Calculations on YInSTe [R3m] with PBEsol yield a second-order elastic constant C13 of 24.81 GPa, a second-order elastic constant C33 of 42.43 GPa, a second-order elastic constant C44 of 17.17 GPa, a VRH Poisson's ratio of 0.290, a polycrystalline longitudinal sound velocity of 3.265 km s⁻¹ and an isotropic aggregate V_S of 1.776 km s⁻¹. Calculations on ZnHgPb₂O₆ [R3] with MACE-MPA-0 (machine-learned potential) yield an isotropic aggregate V_S of 2.187 km s⁻¹ and an elastic-constant Debye temperature T_D of 304.4 K. With optB86b-vdW, we obtain for B₂NP [P4̄m2] (remark: without LO-TO splitting) a maximum zone-center phonon frequency (no LO-TO splitting) of 899 cm⁻¹. With PBEsol, we obtain for ZnAg₅ [P4/mmm] a ρ_0λ along c of 9.495 10⁻¹⁶ Ω m². With r²SCAN, we obtain for Zr4Cd [I4/mmm] (remark: doubtful) an in-plane Drude plasma frequency of 4.048 eV. With PBEsol, we obtain for Ca2ZnCdSi2 [C2/m] a mean atomic volume of 21.5 A^3/atom. Calculations on Ca2AuBi [Fm-3m] with MS2 yield a mean atomic volume of 26.9 A^3/atom. With PBEsol, we obtain for YGaN₂ [R3m] (remark: without LO-TO splitting) a maximum zone-center phonon frequency (no LO-TO splitting) of 686 cm⁻¹. With MS-B86bl, we obtain for Ti2ZnPb [P4/mmm] an enthalpy of formation of -0.15 eV atom⁻¹. With AM05, we obtain for NbRh3 [Pm-3m] an enthalpy of formation of -0.51 eV atom⁻¹. With PBEsol, we obtain for Sn₂Ge₃S₂Se₃ [R3m] (remark: doubtful: it relaxed to a cell whose proportions differ from the given one's by over 8%) a wavenumber of the lowest-lying optical phonon at the Brillouin zone centre (negative if imaginary) of 19.24 cm⁻¹. Calculations on Ca3SbBrCl2 [P4/mmm] with GAM yield a mean atomic volume of 32.3 A^3/atom. With LDA, we obtain for Pb₂CdSnTe₄ [R3̄m] (remark: without LO-TO splitting) a maximum zone-center phonon frequency (no LO-TO splitting) of 132 cm⁻¹. Calculations on CsKRb2Mg4P4 [I4mm] (+1% biaxial strain in the (100) plane) with HSE06 yield a calculated E_g^dir of 2.237 eV. With r2SCAN+D3(BJ), we obtain for VTe₂ [P3̄m1] (shear strain of +1.2% between the [11̄00] and [0001] directions) (remark: doubtful: the cells may be in different spin or electronic states, so their differences needn't come from the stated change; without LO-TO splitting) a maximum zone-center phonon frequency (no LO-TO splitting) of 265 cm⁻¹. Calculations on Ca2Rh3Pd [R-3m] with r²SCAN yield a mean atomic volume of 17.8 A^3/atom. Calculations on RhAg₂Ga [P4/mmm] with PET-MAD-S 1.6 (machine-learned potential) yield an enthalpy of formation of -0.14 eV atom⁻¹. Calculations on BaCu2SiS4 [I-42m] with LDA yield a second-order elastic constant C13 of 58.63 GPa, a second-order elastic constant C33 of 73.01 GPa, a second-order elastic constant C44 of 15.78 GPa, a VRH Poisson's ratio of 0.373, a polycrystalline longitudinal sound velocity of 4.785 km s⁻¹ and an isotropic aggregate V_S of 2.155 km s⁻¹. With AM05, we obtain for TaTiSi₂P₂ [P4mm] an enthalpy of formation of -0.78 eV atom⁻¹. Calculations on HfZrSi [Ima2] with PBEsol yield an enthalpy of formation of -0.82 eV atom⁻¹. Calculations on Y₂BC₃ [Imm2] with r²SCAN yield an enthalpy of formation of 0.12 eV atom⁻¹. Experimentally, unstrained BeS (F-43m) has a band gap of 5.5 eV. Calculations on zinc-blende BeS [F4̄3m] (biaxially strained by -1% in the (110) plane) with QSGW yield a calculated energy band gap of 4.86 eV. With PBEsol, we obtain for BaCaScTaO₆ [F4̄3m] (remark: doubtful) an orientationally averaged effective hole mass (harmonic average) of 1.279 m0. In the lab, unstrained SrCO3 (Pnma) shows a highest zone-centre phonon of 1546 cm⁻¹ (298 K, Raman spectroscopy). With PBEsol, we obtain for SrCO₃ [R3m] ([11̄00] axis strained uniaxially by +1%) (remark: without LO-TO splitting) a maximum zone-center phonon frequency (no LO-TO splitting) of 1426 cm⁻¹.